First-principles data

* ScPdAu4 [C2/m], (010) surface, 17.3 Å film: v2-sregTM DOS within ~0.2 eV of EF 0.432 states/eV per atom
* Ge3SSe5 [P31m, #157]: rev-vdW-DF2 bulk modulus B0 36 GPa
* tysonite-type BiF3: SevenNet-0 (machine-learned potential) volume 13.2 Å³ per atom; vs experiment: BiF3 (Fm-3m): volume = 12.09 Å³/atom (295 K, diffraction)
* SrMgHfPt2 (1 0 0) [I-4m2, #119], 4.3 Å thin film: HISS+SOC (remark: doubtful) DOS within ~0.2 eV of EF 0.590 states/eV per atom
* HfZr2 [Cmcm, #63]: DFT (r2SCAN) E_form 0.00 eV/atom
* MgSnGe2O6 (0 0 1) [C2/c, #15], 10.7 Å thin film: r2SCAN+rVV10 E_vac − E_VBM 6.23 eV
* Ge3Se2Te (0 1 0) [P2_1/m, #11], 10.1 Å thin film: WC (remark: doubtful: it includes the strain energy of another functional's geometry) γ_surf 0.37 J/m²
* BaPd2Ge [P6_3/mmc, #194], neutral palladium on the germanium site, periodic cell with 32 atoms: r2SCAN+SOC DOS within ~0.4 eV of EF 0.505 states/eV per atom